{"compound": "C15 TaV2", "space_group": "Fd-3m, #227", "system": "neutral vanadium monovacancy, 24-atom cell, Ta-rich", "method": "PBEsol", "ΔEf [eV]": 2.57}
{"compound": "Ga5As4Sb", "space_group": "Cm, #8", "system": "Ge substituting for As (site 2 of 4), 1 in 12", "method": "LDA", "calculated HOMO-LUMO gap [eV]": 0.000}
{"compound": "YGaPb", "space_group": "P-62m, #189", "system": "(10-10) face, 6.6 Å film", "method": "PBEsol", "average nearest-neighbor distance [angstrom]": 2.866, "slab thickness d between the centres of the outermost atoms [angstrom]": 4.772, "shortest interatomic distance [angstrom]": 2.838}
{"compound": "SnBiSbTe4", "space_group": "R3m, #160", "system": "isolated sheet, 2 layers", "method": "SCAN", "CBM depth below vacuum [eV]": 4.38}
{"compound": "C54-titanium disilicide", "system": "neutral Si monovacancy, 36-atom cell", "method": "PBEsol", "N(E) within ~0.4 eV of EF [states/eV per atom]": 0.447}
{"compound": "2H-tungsten ditelluride", "space_group": "P6_3/mmc, #194", "system": "isolated sheet, 4 layers", "method": "rev-vdW-DF2", "CBM depth below vacuum [eV]": 3.96}
{"compound": "ZrO2", "system": "(100) film, about 8 Å thick", "method": "HSE06@PBE", "calculated energy gap [eV]": 5.50}
{"compound": "BST50", "space_group": "Fm-3m, #225", "method": "LDA", "theoretical density [g/cm^3]": 5.822, "average nearest-neighbor distance [angstrom]": 2.113, "length of lattice vector a [angstrom]": 7.805, "mean Sr–neighbor distance (12 nearest neighbors) [angstrom]": 2.759, "mean Ba–neighbor distance (12 nearest neighbors) [angstrom]": 2.759}
{"compound": "WAlN2", "space_group": "P3m1", "system": "(11-20) surface, 5.9 Å film", "method": "PBE", "calculated energy gap [eV]": 0.35}
{"compound": "NiAs-type manganese telluride", "system": "(10-10) face, 11.0 Å film", "method": "PBE", "remark": "not the ground state", "surface energy [J m⁻²]": 0.41}
{"compound": "rhombohedral chromium tribromide", "system": "isolated sheet, 2 layers", "method": "r2SCAN+rVV10", "CBM depth below vacuum [eV]": 4.87}
{"compound": "In2GaAlSb4", "space_group": "I-42m, #121", "method": "optB86b-vdW", "E_form [eV/atom]": -0.09}
{"compound": "BeF2", "space_group": "P6222", "system": "B substituting for Be, 1 in 9", "method": "LDA+U", "calculated maximum gap around the Fermi energy [eV]": 7.592, "calculated HOMO-LUMO gap [eV]": 0.000}
{"compound": "Cu2SnBi", "space_group": "P-6m2, #187", "system": "(11-20) face, 8.5 Å film", "method": "optB88-vdW", "remark": "doubtful", "N(E) within ~0.2 eV of EF [states/eV per atom]": 0.405}
{"compound": "Cu3Al", "space_group": "P2_1/m, #11", "system": "(010) face, 6.7 Å film", "method": "PBE+D3", "remark": "doubtful: it includes the strain energy of another functional's geometry", "surface energy [J m⁻²]": 2.14}
{"compound": "Janus SnSSe", "space_group": "P3m1, #156", "system": "isolated sheet, 3 layers", "method": "r2SCAN+D3(BJ)", "remark": "doubtful", "CBM depth below vacuum [eV]": 5.75}
{"compound": "ilmenite-type zinc metastannate", "system": "(0001) face, 19.1 Å film", "method": "PBE", "CBM depth below vacuum [eV]": 5.28}
{"compound": "Ni2PAs", "space_group": "P-6m2", "system": "(11-20) surface, 7.0 Å film", "method": "LDA", "vacuum work function [eV]": 5.23}
{"compound": "AlInN2", "space_group": "P4/mmm", "system": "(110) surface, 8.8 Å film", "method": "PBEsol", "CBM depth below vacuum [eV]": 3.31}
{"compound": "GaAlPSb", "space_group": "P3m1, #156", "system": "(11-20) face, 6.2 Å film", "method": "PBE", "surface energy [J m⁻²]": 0.45}
{"compound": "Ti2Te2P", "space_group": "R-3m, #166", "method": "r2SCAN+rVV10", "remark": "doubtful: it includes the strain energy of another functional's geometry", "E_form [eV/atom]": -1.04}
{"compound": "MgZnSi2O6", "space_group": "R3, #146", "system": "Sb substituting for Si (site 1 of 2), 1 in 8", "method": "MACE-MPA-0 (machine-learned potential)", "substitution energy E_sub [eV]": 5.52}
{"compound": "PtPdTe4", "space_group": "P2_1/c, #14", "method": "HSE03", "calculated energy gap [eV]": 0.00}
{"compound": "delta-gallium selenide", "space_group": "P6_3mc, #186", "system": "isolated sheet, 2 layers", "method": "PBE+D4", "E_vac − E_VBM [eV]": 5.54, "measured": "GaSe (P-6m2): ionisation energy = 5.4 eV (ultraviolet photoemission in ultrahigh vacuum)"}